{"formula": "SiO2", "sg": "P1, No. 1", "xc": "DFT (PBEsol)", "lattice parameter a [angstrom]": 4.930, "b lattice parameter [angstrom]": 7.100, "lattice parameter c [angstrom]": 7.108, "calculated density [g/cm³]": 1.936, "mean NN distance [angstrom]": 1.620, "experimental value": "density 2.281 g/cm³ (α-tridymite, triclinic (pseudo-orthorhombic))"}
{"formula": "CsCdSb", "sg": "P63/mmc, No. 194", "xc": "HSE06 hybrid DFT", "lattice parameter a [angstrom]": 4.875, "lattice parameter c [angstrom]": 12.00, "calculated density [g/cm³]": 4.934, "mean NN distance [angstrom]": 3.248}
{"formula": "BiMoN3", "sg": "Cmcm", "case": "-2% biaxial strain in the (001) plane", "xc": "HSE06 hybrid DFT", "lattice parameter a [angstrom]": 3.434, "b lattice parameter [angstrom]": 13.19, "lattice parameter c [angstrom]": 6.205, "calculated density [g/cm³]": 8.200, "mean NN distance [angstrom]": 1.912, "shortest Mo–neighbor distance in the first coordination shell [angstrom]": 1.791}
{"formula": "Sc2NiGa", "sg": "P4/mmm", "xc": "r2SCAN meta-GGA", "lattice parameter a [angstrom]": 3.240, "lattice parameter c [angstrom]": 6.530, "calculated density [g/cm³]": 5.290, "mean NN distance [angstrom]": 2.780}
{"formula": "Al4PAs2Sb", "sg": "P-42m", "case": "-1.2% uniaxial strain along [110]", "xc": "r2SCAN meta-GGA", "lattice parameter a [angstrom]": 5.720, "lattice parameter c [angstrom]": 5.779, "calculated density [g/cm³]": 3.606, "mean NN distance [angstrom]": 2.448, "shortest Al–neighbor distance in the first coordination shell [angstrom]": 2.408, "distance from Al to its farthest first-shell neighbor [angstrom]": 2.596}
{"formula": "KLi2VO4", "sg": "I-42m, No. 121", "xc": "r2SCAN meta-GGA", "lattice parameter a [angstrom]": 5.305, "lattice parameter c [angstrom]": 7.069, "calculated density [g/cm³]": 2.803, "mean NN distance [angstrom]": 1.915}
{"formula": "La2CoSn", "sg": "R3m, No. 160", "case": "-1.6% isotropic strain within the (11-20) plane", "xc": "r2SCAN meta-GGA", "lattice parameter a [angstrom]": 4.580, "lattice parameter c [angstrom]": 16.32, "calculated density [g/cm³]": 7.540, "mean NN distance [angstrom]": 2.860, "shortest La–neighbor distance in the first coordination shell [angstrom]": 2.966, "distance from La to its farthest first-shell neighbor [angstrom]": 3.672}
{"formula": "NbCr2C2", "sg": "R-3m, No. 166", "case": "+0.75% axial strain in the [1-100] direction", "xc": "r2SCAN meta-GGA", "lattice parameter a [angstrom]": 2.987, "lattice parameter c [angstrom]": 20.53, "calculated density [g/cm³]": 6.966, "mean NN distance [angstrom]": 2.009, "shortest Cr–neighbor distance in the first coordination shell [angstrom]": 1.953, "distance from Cr to its farthest first-shell neighbor [angstrom]": 1.955}
{"formula": "BN", "sg": "Fmm2, No. 42", "xc": "r²SCAN+rVV10", "lattice parameter a [angstrom]": 2.502, "lattice parameter c [angstrom]": 4.327, "calculated density [g/cm³]": 2.312, "mean NN distance [angstrom]": 1.443, "shortest B–neighbor distance in the first coordination shell [angstrom]": 1.443, "distance from B to its farthest first-shell neighbor [angstrom]": 1.444, "experimental value": "BN (hexagonal B12): density 2.25 g/cm³ (X-ray density)"}
{"formula": "Ga3AlSb4", "sg": "Amm2, No. 38", "case": "+1.2% axial strain in the [001] direction", "xc": "HSE06 hybrid DFT", "lattice parameter a [angstrom]": 4.335, "b lattice parameter [angstrom]": 8.664, "lattice parameter c [angstrom]": 12.43, "calculated density [g/cm³]": 5.145, "mean NN distance [angstrom]": 2.664, "shortest Ga–neighbor distance in the first coordination shell [angstrom]": 2.662}
{"formula": "HfZrSe3Te", "sg": "P3m1, No. 156", "xc": "r²SCAN+rVV10", "lattice parameter a [angstrom]": 3.821, "lattice parameter c [angstrom]": 12.70, "calculated density [g/cm³]": 6.559, "mean NN distance [angstrom]": 2.715, "shortest Se–neighbor distance in the first coordination shell [angstrom]": 2.657, "distance from Se to its farthest first-shell neighbor [angstrom]": 2.700}
{"formula": "Cu2CdGeS2Se2", "sg": "Fmm2, No. 42", "case": "-1.2% isotropic strain within the (001) plane", "xc": "HSE06 hybrid DFT", "lattice parameter a [angstrom]": 7.863, "b lattice parameter [angstrom]": 7.926, "lattice parameter c [angstrom]": 11.04, "calculated density [g/cm³]": 5.157, "mean NN distance [angstrom]": 2.335, "shortest S–neighbor distance in the first coordination shell [angstrom]": 2.256}
{"formula": "SnSi7", "sg": "R3, No. 146", "xc": "r2SCAN meta-GGA", "lattice parameter a [angstrom]": 9.696, "lattice parameter c [angstrom]": 5.812, "calculated density [g/cm³]": 3.320, "mean NN distance [angstrom]": 2.371}
{"formula": "BeInAlSe4", "sg": "I-4, No. 82", "xc": "DFT (PBEsol)", "lattice parameter a [angstrom]": 5.577, "lattice parameter c [angstrom]": 10.62, "calculated density [g/cm³]": 4.690, "mean NN distance [angstrom]": 2.317, "average distance between Se and its 3 nearest neighbours [angstrom]": 2.414}
{"formula": "LuS2", "sg": "C2/m, No. 12", "xc": "r2SCAN meta-GGA", "lattice parameter a [angstrom]": 8.731, "b lattice parameter [angstrom]": 4.147, "lattice parameter c [angstrom]": 7.194, "calculated density [g/cm³]": 6.125, "mean NN distance [angstrom]": 2.473, "lattice parameter β (conventional cell) [degrees]": 95.39}
{"formula": "Ga4Al3PAs6", "sg": "R3m", "case": "+1.5% uniaxial strain along [0001]", "xc": "HSE06 hybrid DFT", "lattice parameter a [angstrom]": 3.986, "lattice parameter c [angstrom]": 69.56, "calculated density [g/cm³]": 4.373, "mean NN distance [angstrom]": 2.445, "shortest Ga–neighbor distance in the first coordination shell [angstrom]": 2.396, "distance from Ga to its farthest first-shell neighbor [angstrom]": 2.485}
{"formula": "orthorhombic Cu2ZnSiS4", "case": "+0.75% isotropic strain within the (001) plane", "xc": "r2SCAN meta-GGA", "lattice parameter a [angstrom]": 7.367, "b lattice parameter [angstrom]": 6.458, "lattice parameter c [angstrom]": 6.090, "calculated density [g/cm³]": 3.998, "mean NN distance [angstrom]": 2.205, "shortest Cu–neighbor distance in the first coordination shell [angstrom]": 2.279, "experimental value": "Cu2ZnSiS4 (Pmn21): a = 7.437, b = 6.4, c = 6.139 Å (single crystal, 296 K, single-crystal X-ray diffraction, on the paper's own axes); unstrained Cu2ZnSiS4 (orthorhombic, Pmn21): density 3.94 g/cm³"}
{"formula": "AlGa2P2Sb", "sg": "Cm, No. 8", "xc": "HSE06 hybrid DFT", "lattice parameter a [angstrom]": 13.35, "b lattice parameter [angstrom]": 4.019, "lattice parameter c [angstrom]": 5.687, "calculated density [g/cm³]": 4.217, "mean NN distance [angstrom]": 2.411, "average distance between Al and its 4 nearest neighbours [angstrom]": 2.457}
{"formula": "hcp Ca", "sg": "P63/mmc", "xc": "DFT (PBEsol)", "lattice parameter a [angstrom]": 3.848, "lattice parameter c [angstrom]": 6.359, "calculated density [g/cm³]": 1.632, "mean NN distance [angstrom]": 3.848, "average distance between Ca and its 12 nearest neighbours [angstrom]": 3.863, "experimental value": "a = 3.98, c = 6.52 Å (β, hcp); Ca (fcc, Fm-3m): density 1.53 g/cm³ (291 K, X-ray)"}
{"formula": "RhTeS2", "sg": "C2/m", "case": "+1.6% biaxial strain in the (001) plane", "xc": "r2SCAN meta-GGA", "lattice parameter a [angstrom]": 6.291, "b lattice parameter [angstrom]": 3.623, "lattice parameter c [angstrom]": 7.882, "calculated density [g/cm³]": 5.639, "mean NN distance [angstrom]": 2.456, "shortest Rh–neighbor distance in the first coordination shell [angstrom]": 2.390}
{"formula": "ScNi4Au", "sg": "F-43m, No. 216", "case": "+2.4% axial strain in the [111] direction", "xc": "r2SCAN meta-GGA", "lattice parameter a [angstrom]": 6.781, "calculated density [g/cm³]": 10.16, "mean NN distance [angstrom]": 2.514, "shortest Au–neighbor distance in the first coordination shell [angstrom]": 2.786, "distance from Au to its farthest first-shell neighbor [angstrom]": 2.982, "average transverse strain [%]": -0.641, "experimental value": "unstrained ScNi4Au (MgSnCu4 type, F-43m): a = 6.828 Å (X-ray powder diffraction)"}
{"formula": "Ti2Cr", "sg": "Cmcm", "xc": "r2SCAN meta-GGA", "lattice parameter a [angstrom]": 3.068, "b lattice parameter [angstrom]": 12.82, "lattice parameter c [angstrom]": 4.593, "calculated density [g/cm³]": 5.430, "mean NN distance [angstrom]": 2.455, "shortest Ti–neighbor distance in the first coordination shell [angstrom]": 2.450}
{"formula": "Ti2RhSi2", "sg": "P4/mbm, No. 127", "xc": "r2SCAN meta-GGA", "lattice parameter a [angstrom]": 6.108, "lattice parameter c [angstrom]": 3.891, "calculated density [g/cm³]": 5.829, "mean NN distance [angstrom]": 2.457}
{"formula": "SiGe", "sg": "P-3m1, No. 164", "case": "-0.75% isotropic strain within the (0001) plane", "xc": "HSE06 hybrid DFT", "lattice parameter a [angstrom]": 3.878, "lattice parameter c [angstrom]": 6.468, "calculated density [g/cm³]": 3.971, "mean NN distance [angstrom]": 2.386, "shortest Ge–neighbor distance in the first coordination shell [angstrom]": 2.408, "distance from Ge to its farthest first-shell neighbor [angstrom]": 2.410}